Computed values

GW (G0W0 from r2SCAN) predicts that Ca3SSe2 in Immm has a calculated minimum vertical band gap of 4.552 eV.
HSE predicts that Hg3ZnS4 in P-43m has a calculated minimum vertical band gap of 1.038 eV.
HSE gives BiCsF6Zn in P312 (-1% equibiaxial strain in (10-10)) a calculated minimum vertical band gap of 6.178 eV.
TPSS gives Ni2In-type CaH2 in P63/mmc (started as P63/mmc) a calculated minimum vertical band gap of 2.750 eV.
PBEsol+D3(BJ) predicts that GeO4Si in P1 (-0.5% equibiaxial strain in (100)) has a calculated minimum vertical band gap of 4.493 eV.
When unstrained Ga2S3 (Cc) is measured, the band gap is 3.4 eV. r2SCAN+rVV10 gives monoclinic gallium sesquisulfide in Cc (uniaxial strain ε = -0.5% along [010]) a calculated minimum vertical band gap of 2.276 eV.
HSE predicts that scandium aluminate in P21/m has a calculated minimum vertical band gap of 7.004 eV.
DD-PBE0 predicts that K3NaCl4 in Cmmm has a calculated minimum vertical band gap of 8.688 eV.
Measurements on CdCu2S4Si (Pmn21) find an optical gap of 2.52 eV (at an unstated temperature, by diffuse reflectance spectroscopy). HSE predicts that CdCu2S4Si in Pmn21 has a calculated minimum vertical band gap of 2.340 eV.
HSE predicts that SnSi7 in P-4m2 has a calculated minimum vertical band gap of 0.929 eV.
Measurements on unstrained SiO2 (P42/mnm) find an optical gap of 8.75 eV (single crystal, 290 K, optical absorption threshold). TPSSh predicts that silicon dioxide in P6322 (sheared by +1.12% between the [11-20] and [1-100] axes) has a calculated minimum vertical band gap of 6.867 eV, a strain energy Es of 0.346 meV atom⁻¹ and a σ_shear of 0.605 GPa.
HSE12 gives Cd2MgO3 in Cc a calculated minimum vertical band gap of 2.434 eV.
HSEsol predicts that BaPbSe2 in P4/mmm has a calculated minimum vertical band gap of 1.500 eV.
r²SCAN gives Na2Rb2SeTe in P4mm a calculated minimum vertical band gap of 2.484 eV.
HSEsol gives K2Ag2ThS4 in C2/m a calculated minimum vertical band gap of 2.309 eV.
r2SCAN0 predicts that BaI6K2Sr in R3 (-1% equibiaxial strain in (0001)) has a calculated minimum vertical band gap of 6.156 eV.